## B₅GaN₄P₂ [Amm2, orthorhombic]
GFN1-xTB (tight binding) results
remark: doubtful: it relaxed to a cell whose proportions differ from the given one's by over 8%
theoretical band gap: 0.00 eV

## Ag₂CuSn [P2₁/m, monoclinic]
DFT-PBE results
density of states within about 0.2 eV of the Fermi level: 0.248 states/eV per atom

## Al₂As₃Ga₂P [Pm, monoclinic]
DFT-PBEsol results
volume: 22.1 Å³/atom

## zinc-blende MgSe [F-43m]
DFT-PBE results
bulk modulus: 45 GPa
measured: MgSe (Fm-3m): bulk modulus = 62.8 GPa (powder, energy-dispersive X-ray diffraction under pressure)

## Mg₂O₃Zn [P3̄m1, trigonal], -1% strain applied along the [0001] axis
SevenNet-0 (machine-learned potential) results
remark: without LO-TO splitting
highest zone-center phonon frequency: 597 cm-1

## Cl₃CoCs [P6₃/mmc, hexagonal], collinear AFM, moments changing sign from one (0001) plane to the next
AM05 results
net magnetic moment: 0.00 μB/atom

## CdY [Pm3̄m, cubic]
DFT-PBEsol results
density of states within about 0.2 eV of the Fermi level: 1.182 states/eV per atom
mean Fermi velocity: 2.893 10⁵ m/s

## CaHg5 [P6/mmm]
PET-OMAD-S (machine-learned potential) results
remark: without LO-TO splitting
highest zone-center phonon frequency: 157 cm-1

## Na3VO4 [I-42m]
DFT-r2SCAN results
remark: without LO-TO splitting
highest zone-center phonon frequency: 837 cm-1

## LuO₄Ta [P2₁, monoclinic]
WC results
remark: doubtful: it includes the strain energy of another functional's geometry
formation energy: -3.23 eV/atom

## Co₂CuFe₂Ni₇ [P4̄m2, tetragonal]
MS2 results
net magnetic moment: 1.20 μB/atom

## MoS₄Se₄W₃ [Pmm2, orthorhombic], external pressure of 1 GPa
HSE06@PBE results
theoretical band gap: 1.21 eV

## CaHfLa₂Zn₄ [R3̄m, rhombohedral], -1% strain applied along the [0001] axis
DFT-PBE results
density of states within about 0.2 eV of the Fermi level: 0.957 states/eV per atom
energy relative to the unstrained cell: 0.658 meV/atom
uniaxial stress, positive in tension: -0.986 GPa

## MgCdSn2Se4 [Cmmm]
DFT-PBE results
density of states within about 0.2 eV of the Fermi level: 0.151 states/eV per atom

## InO₆Sc₂Y [R32, rhombohedral]
DFT-PBEsol results
density: 5.266 g/cm³
mean distance to the nearest neighbour: 2.071 Å
lattice constant a: 5.567 Å
lattice constant c: 13.73 Å
mean distance from the Sc site to its 6 nearest neighbours: 2.086 Å

## Cu5Co3 [Im-3m]
r2SCAN+rVV10 results
remark: doubtful: it includes the strain energy of another functional's geometry
formation energy: 0.24 eV/atom

## Li₄O₁₀PbSiTi₂ [P4̄m2, tetragonal]
WC results
remark: doubtful: it includes the strain energy of another functional's geometry
formation energy: -2.33 eV/atom

## O₂Si [Cc, monoclinic], -1.5% strain applied along the [100] axis
PBE+D3 results
remark: doubtful
hole mass (harmonic mean over directions): 3.040 m_e

## PbRuO4 [Cmmm]
DFT-PBE results
net magnetic moment: 0.00 μB/atom

## Hg₇SSe₆ [Imm2, orthorhombic]
Stillinger-Weber (force field) results
volume: 27.7 Å³/atom

## CoFe₂Pt [Pmmm, orthorhombic]
DFT-PBEsol results
formation energy: -0.07 eV/atom

## GeO₄Zr [Cmmm, orthorhombic]
DFT (LDA) results
theoretical band gap: 1.13 eV

## BaCaO₆Sn₂ [P4/mmm, tetragonal]
SevenNet-l3i5+D3(BJ) (machine-learned potential) results
remark: without LO-TO splitting
highest zone-center phonon frequency: 777 cm-1

## C₂HfSi [P6₃mc, hexagonal]
HSE06@PBE results
theoretical smallest direct gap: 1.922 eV

## ZrHfN2 [Pmmn], -1.5% uniaxial strain along [010]
DFT-PBE results
longest distance from Zr to its first shell of neighbours: 2.304 Å
mean transverse strain: 0.283 %

## Al₂GaN₄Y [P3m1, trigonal]
PET-OMat-S (machine-learned potential) results
elastic constant C44: 8.91 GPa

## Li₃NbS₂Te₂ [Cmm2, orthorhombic]
PET-OMat-S (machine-learned potential) results
lowest optical phonon at the zone centre (negative if imaginary): 45.17 cm⁻¹

## rutile MoO₂ [P4₂/mnm, tetragonal], at 5 GPa, from an initial Pnnm structure
PET-OMat-S (machine-learned potential) results
enthalpy relative to the rutile structure: 0.000 meV/atom

## PdSi₃Ti₂V₂ [Pm, monoclinic]
DFT-r2SCAN results
density of states within about 0.2 eV of the Fermi level: 0.707 states/eV per atom

## AlTaO4 [P2/c]
MACE-MPA-0 (machine-learned potential) results
volume: 10.4 Å³/atom
measured: AlTaO4 (C2/m): volume = 11.73 Å³/atom (diffraction)

## GaInO₃ [Pm3̄m, cubic]
DFT-r2SCAN results
formation energy: -1.33 eV/atom

## Co₂NiPd [R3̄m, rhombohedral], -3% (0001) biaxial strain
DFT-PBEsol results
strain normal to the (0001) plane: 2.052 %